Formula  Symmetry  Case  Method  Remark  Cell volume per atom [Å^3/atom]  experimental value
BeAg2TiS4  I-42m  -2% uniaxial deformation along [100]  PET-OMat-S (machine-learned potential)  -  20.4  -
Ta2Se  P4/nmm  -  rVV10  -  19.8  volume = 18.67 Å³/atom (diffraction)
Cu2CdSnTe4  I-42m  -  r2SCAN meta-GGA  -  30.2  -
barium zincate  Cmcm  -  PET-OMAD-S (machine-learned potential)  -  15.2  BaZnO2 (P3121): volume = 16.84 Å³/atom (diffraction)
BaYCuS3  Cmcm  -  optPBE-vdW  -  23.4  -
nitrogen  Cmcm  -1.5% uniaxial deformation along [010]  HSE06+D3  doubtful: two programs disagree under rev-vdW-DF2  21.1  -
In4AlP3Sb2  Imm2  pressurized to 8 GPa  r2SCAN meta-GGA  -  25.3  -
rock-salt indium monoselenide  Fm-3m  +1% uniaxial deformation along [001]  r2SCAN-L  -  25.6  -
Ga2AlN3  I-4m2  ε_biax = -0.75% in the (110) plane  DFT-LDA  -  11.0  -
Cu2MgSnSSe3  Cm  -  MACE-MPA-0 (machine-learned potential)  -  23.7  -
Mg3ZnO4  P4/mmm  -  r2SCAN meta-GGA  -  9.4  -
Pb3HgSn2Te6  Amm2  -  MS-PBEl  -  32.5  -